Computed values

When manganese(III) fluoride [No. 175] is calculated with r2SCAN+U fit to orders, mean field, the T<sub>C</sub>^MFA (total-energy mapping) is 264 K.
When B2 TiPd is calculated with PBE, the magnetic moment is 0.00 μB per atom.
When TaMnB [No. 189] is calculated with r2SCAN, the bulk modulus (K) is 306 GPa, the shear modulus of elasticity is 216 GPa and the Young's modulus is 524 GPa.
When iridium(III) sulfide [No. 60] is calculated with r2SCAN+rVV10, the magnetic moment is 0.00 μB per atom.
We ran HSE06 on BiPtSe [No. 198] and found that its computed band gap is 0.00 eV. When BiPtSe (pyrite type) is measured, the band gap is 0 eV (a metal, no gap).
We ran r2SCAN on MnNb<sub>3</sub>S<sub>6</sub> [No. 182] and found that its formation energy is -1.32 eV/atom.
When Pb2ZnF6 [I4/mmm] is calculated with r2SCAN, the volume per atom is 13.7 Å³ per atom.
We ran HSE06 on CsPaS<sub>3</sub> [No. 194] and found that its computed minimum direct band gap is 2.07 eV and its bandgap calculated with spin–orbit coupling (SOC) is 2.02 eV.
When CuPdO2 [I4122] is calculated with r2SCAN, the mass density is 7.24 g/cm3 and the E<sub>coh</sub> per atom is 4.13 eV/atom.
When Cs2LiPO4 [Cmc21] is calculated with HSE06, the computed minimum direct band gap is 6.11 eV, the mass density is 4.21 g/cm3 and the energy relative to the most stable decomposition products is -19 meV/atom.
When SnGeSe2 [Pmc21] is calculated with PBE, the mass density is 5.50 g/cm3, the energy relative to the most stable decomposition products is 6 meV/atom and the E<sub>coh</sub> per atom is 3.36 eV/atom.
When CsTaB<sub>2</sub>O<sub>6</sub> [No. 38] (gap: HSE06, wavelength: 589, thickness: 500) is calculated with an independent-particle absorption spectrum (r2SCAN, shifted to HSE06's gap), the Abbe no. is 35.8.
When Li<sub>10</sub>N<sub>3</sub>Br [No. 187] is calculated with r2SCAN, the magnetic moment is 0.00 μB per atom.
When Na<sub>4</sub>CrSe<sub>2</sub>Br<sub>3</sub> [No. 166] is calculated with r2SCAN, the computed minimum direct band gap is 1.45 eV.
When kesterite Cu2ZnSiS4 [I-4] is calculated with r2SCAN, the mass density is 4.04 g/cm3, the energy relative to the most stable decomposition products is -18 meV/atom and the E<sub>coh</sub> per atom is 3.90 eV/atom. In the lab, Cu2ZnSiS4 (orthorhombic wurtz-stannite, Pmn21) shows a density of 3.97 g/cm³ (calculated from X-ray cell).
We ran the RPA on formation and cohesion (on PBEsol's orbitals) on Li<sub>8</sub>Ga<sub>3</sub> [No. 166] and found that its ΔE<sub>f</sub>^RPA is -0.23 eV/atom and its E<sub>coh</sub> (RPA) is 2.02 eV/atom.
We ran r2SCAN+rVV10 on Gd<sub>4</sub>SbSe<sub>3</sub> [No. 139] and found that its computed band gap is 0.00 eV.
When PbV3O6(PO4) [Pna21] is calculated with r2SCAN+U (remark: the magnetic order is undecided), the magnetic moment is 0.13 μB per atom.
We ran HSE06 on cubic perovskite thallium manganese fluoride and found that its volume per atom is 15.6 Å³ per atom.
When Ni<sub>6</sub>GeBi<sub>3</sub>S<sub>4</sub> [No. 8] is calculated with r2SCAN+rVV10, the volume per atom is 17.1 Å³ per atom.
We ran r2SCAN on Au3SbS3 [R3c] and found that its mass density is 8.37 g/cm3, its energy relative to the most stable decomposition products is 3 meV/atom and its E<sub>coh</sub> per atom is 3.27 eV/atom.
We ran HSE06 on lutetium fluoride [No. 176] and found that its computed minimum direct band gap is 10.60 eV.
When CaMnGe [No. 38] is calculated with r2SCAN, the volume per atom is 21.1 Å³ per atom. Experiment gives CaMnGe (P4/nmm) a volume of 21.53 Å³/atom (diffraction).
When Pb2TiVO6 [P4mm] is calculated with r2SCAN+U, the maximum local magnetic moment is 0.71 μB, the net magnetization is 0.00 T and the magnetic energy difference ΔE = E<sub>other</sub> − E<sub>FM</sub> (lowest-energy other order) is -23 meV per magnetic atom.